Sb2Te3 [R-3m] by CHGNet 0.3.0+D3(BJ) (machine-learned potential) (remark: without LO-TO splitting) -> highest zone-center phonon frequency 124 cm-1; vs experiment: highest zone-centre phonon = 165 cm⁻¹ (rhombohedral, Raman spectroscopy)